{"formula": "Ca4PtAu", "sg": "No. 123", "xc": "DFT (r2SCAN)", "calculated E_g^SOC [eV]": 0.00}
{"formula": "HfTiCSe", "sg": "No. 186", "xc": "DFT (r2SCAN)", "calculated E_g^SOC [eV]": 0.00}
{"formula": "EuCuCmTe3", "sg": "No. 63", "xc": "r2SCAN+rVV10", "calculated E_g^SOC [eV]": 0.00}
{"formula": "ICl5", "sg": "Pm", "xc": "hybrid DFT (HSE06)", "calculated E_g^SOC [eV]": 0.00}
{"formula": "AgAu4Sb", "sg": "No. 65", "xc": "hybrid DFT (HSE06)", "calculated E_g^SOC [eV]": 0.00}
{"formula": "SrMgSn", "sg": "No. 62", "xc": "hybrid DFT (HSE06)", "calculated E_g^SOC [eV]": 0.00}
{"formula": "CuAuGa", "sg": "No. 40", "xc": "DFT (r2SCAN)", "calculated E_g^SOC [eV]": 0.00}
{"formula": "HfGe", "sg": "No. 62", "measured": "band gap = 0 eV (metallic, no gap)", "xc": "DFT (r2SCAN)", "calculated E_g^SOC [eV]": 0.00}
{"formula": "CaZn2Bi2", "sg": "No. 164", "xc": "hybrid DFT (HSE06)", "calculated E_g^SOC [eV]": 0.00}
{"formula": "K2Cd2PuTe4", "sg": "C2/m", "xc": "r2SCAN+rVV10", "calculated E_g^SOC [eV]": 0.00}
{"formula": "Hf4Co2In3Ga2", "sg": "No. 10", "xc": "DFT (r2SCAN)", "calculated E_g^SOC [eV]": 0.00}
{"formula": "Ag2BiGeS4", "sg": "Pmn21", "xc": "hybrid DFT (HSE06)", "calculated E_g^SOC [eV]": 0.00}